Simulation summary

* ZnSiN2 [R3m], C substituting for N (next to 1 Si), 1 in 14: HSE06 theoretical width of the largest electronic gap close to E_F 0.871 eV, theoretical gap between the highest occupied and lowest unoccupied levels 0.000 eV, net spin magnetic moment per cell 1 Bohr magnetons, largest local magnetic moment (spin contribution) 0.255 Bohr magnetons
* InS [Pnnm, #58], tin-for-indium substitution (SnIn), 1 in 16: r²SCAN+D3(BJ) theoretical width of the largest electronic gap close to E_F 0.758 eV, theoretical gap between the highest occupied and lowest unoccupied levels 0.000 eV; vs expt.: undoped InS (orthorhombic, Pnnm): band gap = 1.9 eV
* rock-salt LiBr [Fm-3m], neutral Li vacancy, 54-atom cell: PBE theoretical width of the largest electronic gap close to E_F 4.916 eV, theoretical gap between the highest occupied and lowest unoccupied levels 0.000 eV; vs expt.: undoped LiBr (Fm-3m): band gap = 7.6 eV
* o-HfO2 [Pca21, #29]: r2SCAN theoretical width of the largest electronic gap close to E_F 4.944 eV, theoretical gap between the highest occupied and lowest unoccupied levels 4.944 eV; vs expt.: HfO2 (monoclinic, P21/c): band gap = 5.54 eV (single crystal, optical measurement quoted from earlier work)
* CoBi2SnO6 [R3, #146], neutral vacancy on the oxygen sublattice (VO) (site 2 of 2), 30-atom cell: HSE06 (remark: doubtful) theoretical width of the largest electronic gap close to E_F 1.706 eV
* Ba2ZrTiO6 [Fm-3m, #225], neutral vacancy on the barium sublattice (VBa), 40-atom cell: PBE theoretical width of the largest electronic gap close to E_F 2.526 eV, theoretical gap between the highest occupied and lowest unoccupied levels 0.000 eV; vs expt.: undoped Ba2ZrTiO6 (alloy, Pm-3m): band gap = 3.3 eV (diffuse reflectance)
* GeSi2 [C2/m, #12], under -3% of biaxial strain in the (001) plane ({311} on the underlying cubic axes): r2SCAN theoretical width of the largest electronic gap close to E_F 0.356 eV, theoretical gap between the highest occupied and lowest unoccupied levels 0.356 eV
* half-Heusler LuNiSb [F-43m, #216], hafnium-for-lutetium substitution (HfLu), 1 in 8: optB88-vdW theoretical width of the largest electronic gap close to E_F 0.392 eV, theoretical gap between the highest occupied and lowest unoccupied levels 0.000 eV
* SnSiO4 [Cmmm, #65], under +1% of biaxial strain in the (001) plane ({001} on the underlying tetragonal axes): B3LYP theoretical width of the largest electronic gap close to E_F 4.197 eV, theoretical gap between the highest occupied and lowest unoccupied levels 4.197 eV
* HfNCl [R-3m], neutral F interstitial, 24-atom cell: LDA theoretical width of the largest electronic gap close to E_F 1.903 eV, theoretical gap between the highest occupied and lowest unoccupied levels 0.000 eV; vs expt.: undoped HfNCl (β, R-3m): band gap = 3.5 eV (indirect, approximate)
* Ge3Si3N8 [C2, #5], bismuth-for-silicon substitution (BiSi) (site 1 of 2), 1 in 6: PBE0 theoretical width of the largest electronic gap close to E_F 1.320 eV, theoretical gap between the highest occupied and lowest unoccupied levels 0.000 eV
* zincblende AlN: HSEsol theoretical width of the largest electronic gap close to E_F 4.495 eV, theoretical gap between the highest occupied and lowest unoccupied levels 4.495 eV; vs expt.: band gap = 5.34 eV (zincblende)